When TaW₃Nb₂ (Cmm2, No. 35) is calculated with LDA (VWN), the density of electronic states g(E) within roughly 0.2 eV on either side of the Fermi level is 0.709 states/eV per atom.

We ran PET-OMat-S (machine-learned potential) on ordered Ga₀.₂₅Al₀.₇₅As₀.₅P₀.₂₅Sb₀.₂₅ (Cm, No. 8) and found that its V/N is 24.4 Å³ per atom.

We ran PET-OMat-S (machine-learned potential) on LaAgAl₆ (P4/mmm, No. 123) and found that its formation energy is -0.24 eV/atom.

When Lu₃SeS₂ (P3̄m1, No. 164) is calculated with PBEsol, the electrical resistivity at 300 K is 31.0 micro-ohm cm.

When CrAg₅ (Cmmm, No. 65) is calculated with r2SCAN+rVV10, the formation energy is 0.12 eV/atom.

We ran SCAN on ordered Mg₀.₅Zn₀.₅O (P4̄m2, No. 115) (-1% (001) biaxial strain) and found that its calculated minimum direct energy gap is 2.159 eV. Measurements on Mg0.5Zn0.5O (alloy, P63mc) find a band gap of 4.5 eV (film).

When C40 VSi2 (P6222) is calculated with MS0, the calculated VBM–CBM gap is 0.00 eV. Experiment gives it a band gap of 0 eV (a metal, no gap).

We ran PET-OMat-S (machine-learned potential) on ordered CeMnSi₀.₅Ge₀.₅ (P4mm, No. 99) and found that its V/N is 19.0 Å³ per atom.

When SrAg2Se2 (P-3m1) is calculated with BLYP (remark: without LO-TO splitting), the maximum zone-center phonon frequency (no LO-TO splitting) is 143 cm⁻¹.

When TiTaSi2 (Immm) is calculated with MACE-MPA-0 (machine-learned potential) (remark: without LO-TO splitting), the maximum zone-center phonon frequency (no LO-TO splitting) is 378 cm⁻¹.

When Hg7Se5Te2 (R3m) is calculated with PET-OMat-S+D3(BJ) (machine-learned potential), the K0 is 44 GPa.

We ran PBEsol+DMFT on Ti₄ZnInO₂ (P6̄m2, No. 187) (+1.2% (101̄0) biaxial strain) and found that its calculated VBM–CBM gap is 0.00 eV.

When delafossite copper indium oxide (R3̄m, No. 166) (sheared by +1.2% between the [112̄0] and [11̄00] axes) is calculated with PBEsol, the strain-induced change in total energy is 0.307 meV atom⁻¹ and the τ_shear is 0.602 GPa.

When RbKPdC₂ (P3m1, No. 156) is calculated with MACE-MPA-0 (machine-learned potential), the formation energy is -0.04 eV/atom.

When NbRu (Cmmm, No. 65) is calculated with r2SCAN-L, the V/N is 15.9 Å³ per atom. Experimentally, NbRu (P4/mmm) has a volume of 15.21 Å³/atom (diffraction).

We ran PBEsol on Sr₂LaYAg₂Se₆ (Cm, No. 8) and found that its K0 is 52 GPa.